## MnFeAl2 (space group P4/mmm)
r2SCAN-L results
magnetization M: 0.6 μB per atom
expt.: MnFeAl2 (alloy, Pm-3m): saturation moment per atom 0.4725 μB (5 K, vibrating sample magnetometry)

## AgIn2BiS2 (space group No. 119)
GGA-PBEsol results
elastic constant C33: 55.37 GPa
elastic constant C44: 14.89 GPa
VRH Poisson's ratio: 0.386
polycrystalline longitudinal elastic wave velocity v_l: 3.329 km s⁻¹
polycrystalline shear wave velocity: 1.432 km s⁻¹
θ_D from the mean sound velocity: 158.5 K

## CaTeO4 (space group No. 13)
evGW0@PBEsol results
theoretical direct gap E_g,dir: 4.697 eV

## ZrSn2O6 (space group No. 162)
PET-MAD-S 1.6 (machine-learned potential) results
lowest optical phonon frequency at Γ (imaginary shown as negative): 103.5 1/cm
directionally averaged lattice thermal conductivity κ_L at room temperature: 16.97 W/(m K)
lattice thermal conductivity perpendicular to the c axis at room temperature: 17.91 W/(m K)
c-axis lattice thermal conductivity at room temperature: 15.10 W/(m K)
isotropic average of the lattice thermal conductivity tensor at room temperature in the absence of isotopic disorder: 17.47 W/(m K)

## Cu3ScIn2O6 (space group No. 12)
PET-OMAD-S (machine-learned potential) results
bulk modulus: 136 GPa

## Ni3Al2Bi (space group No. 187)
SevenNet-0 (machine-learned potential) results
bulk modulus: 112 GPa

## ordered InTe0.5S0.5 (space group No. 31)
r2SCAN meta-GGA results
remark: doubtful: it relaxed to a cell whose proportions differ from the given one's by over 8%
ΔE_f: -0.5 eV per atom

## ordered InP0.75Sb0.25 (space group No. 38), +0.75% isotropic strain within the (100) plane
PET-MAD-S 1.6 (machine-learned potential) results
volume per atom: 28 Å3/atom

## NaSr4B3N6 (space group Im-3m)
DFT-LDA results
volume per atom: 15 Å3/atom
expt.: volume 15.48 Å³/atom (diffraction)

## V4GaSn (space group P4/mmm)
SevenNet-l3i5 (machine-learned potential) results
bulk modulus: 167 GPa

## Al5N3As2 (space group No. 8)
r2SCAN meta-GGA results
mean density of states in a window of roughly ±0.2 eV centred on E_F: 0.027 states/eV per atom

## TiAg3Te4 (space group No. 215)
HSE06 hybrid DFT results
remark: doubtful: it includes the strain energy of another functional's geometry
ΔE_f: -0.4 eV per atom